{"compound": "Zr2HfCN2", "space_group": "I4mm", "method": "DFT-PBE", "V/N [A^3/atom]": 12}
{"compound": "potassium arsenite (KAsO2)", "space_group": "R-3m", "method": "DFT-PBEsol", "calculated energy gap [eV]": 0.4}
{"compound": "ordered VTa0.5Nb0.5O4", "space_group": "C2/m", "system": "under biaxial strain of +3% in the (100) plane", "method": "DFT (LDA)", "lattice constant a [Å]": 8.907, "lattice parameter b [Å]": 6.052, "unit cell dimension c [Å]": 4.782, "mass per unit volume [g/cm3]": 6.490, "mean nearest-neighbour (NN) spacing [Å]": 1.975, "shortest O–neighbor distance in the first coordination shell [Å]": 1.971}
{"compound": "TiMoN2", "space_group": "R-3m", "method": "r²SCAN+rVV10", "mean density of states in a window of roughly ±0.2 eV centred on E_F [states/eV per atom]": 0.510, "mean carrier speed at the Fermi energy [10⁵ m/s]": 5.537}
{"compound": "potassium hexafluorohafnate (K2HfF6)", "space_group": "C2/c", "system": "under biaxial strain of +2% in the (001) plane", "method": "DFT-PBEsol", "remark": "doubtful", "electron effective mass m* [mₑ]": 3.02}
{"compound": "magnesium chromite (MgCr2O4)", "space_group": "I4_1/amd", "system": "under biaxial strain of +3% in the (001) plane", "method": "mBJ", "magnetic moment per atom [μB per atom]": 0.0}
{"compound": "BAlSb2", "space_group": "R3m", "method": "PET-MAD-S 1.6 (machine-learned potential)", "lowest optical phonon frequency at Γ (imaginary shown as negative) [cm-1]": 65.89}
{"compound": "Zn3As2", "space_group": "Pn-3m", "system": "at 4 GPa", "method": "DFT-r2SCAN", "V/N [A^3/atom]": 19, "experiment": "Zn3As2 (Pn-3m) at ambient pressure: volume 19.61 Å³/atom (diffraction)"}
{"compound": "Sn2NF4I", "space_group": "Pmmm", "method": "PBE+D3(BJ)", "mean density of states in a window of roughly ±0.2 eV centred on E_F [states/eV per atom]": 0.766}
{"compound": "WVGe2Si2", "space_group": "P4mm", "method": "DFT-PBE", "mean density of states in a window of roughly ±0.2 eV centred on E_F [states/eV per atom]": 0.337}
{"compound": "MgCdO2", "space_group": "P4/mmm", "method": "rev-vdW-DF2", "V/N [A^3/atom]": 12}
{"compound": "GaAl2BN4", "space_group": "Pmm2", "method": "DFT (LDA)", "remark": "doubtful: it includes the strain energy of another functional's geometry", "enthalpy of formation [eV per atom]": -0.8}
{"compound": "GeScSbSe2Te2", "space_group": "I-4m2", "method": "DFT-r2SCAN", "remark": "doubtful", "mean density of states in a window of roughly ±0.2 eV centred on E_F [states/eV per atom]": 0.103}
{"compound": "Al3Cu3N2F6", "space_group": "P-4m2", "method": "PET-MAD-S 1.6 (machine-learned potential)", "remark": "without LO-TO splitting", "maximum zone-center phonon frequency (no LO-TO splitting) [cm-1]": 693}
{"compound": "ZnBe3S2Se2", "space_group": "I4/mmm", "method": "DFT-PBE", "V/N [A^3/atom]": 15}
{"compound": "Al3YO6", "space_group": "R-3", "method": "MACE-MPA-0+D3(BJ) (machine-learned potential)", "elastic stiffness coefficient c44 [GPa]": 64.57}
{"compound": "MgO2", "space_group": "Pa-3", "method": "DFT-PBE", "mass per unit volume [g/cm3]": 3.190, "mean nearest-neighbour (NN) spacing [Å]": 1.702, "lattice constant a [Å]": 4.894, "min. NN distance for Mg [Å]": 2.105, "experiment": "density 3.3 g/cm³; MgO2 (Pa-3): a = 4.839 Å (nanostructure, powder XRD matched to a JCPDF card)"}
{"compound": "cubic tungsten(VI) oxide", "system": "ε_[001] = -3%, uniaxial", "method": "DFT-PBEsol", "calculated lowest direct bandgap [eV]": 1.589, "experiment": "unstrained WO3 (P21/c): smallest direct gap 3.5 eV (direct optical gap, photoelectrochemical)"}
{"compound": "ordered Zr0.5Ti0.5Si", "space_group": "Pmc2_1", "method": "DFT-PBEsol", "V/N [A^3/atom]": 16}
{"compound": "MoZrN2", "space_group": "P-6m2", "system": "under biaxial strain of -2% in the (10-10) plane", "method": "SevenNet-0 (machine-learned potential)", "V/N [A^3/atom]": 11}
{"compound": "AlInO3", "space_group": "R3c", "method": "MACE-MPA-0 (machine-learned potential)", "remark": "without LO-TO splitting", "maximum zone-center phonon frequency (no LO-TO splitting) [cm-1]": 650}
{"compound": "Mn3PtN", "space_group": "R-3m", "system": "at 4 GPa", "method": "DFT-PBEsol", "magnetic moment per atom [μB per atom]": 0.0}
{"compound": "ordered Sc0.25Al0.75N", "space_group": "Pm-3m", "system": "ε_[110] = +2%, uniaxial", "method": "PET-MAD-S 1.6 (machine-learned potential)", "remark": "without LO-TO splitting", "maximum zone-center phonon frequency (no LO-TO splitting) [cm-1]": 739}
{"compound": "W2MoS3Se3", "space_group": "Cm", "method": "GFN1-xTB (tight binding)", "V/N [A^3/atom]": 18}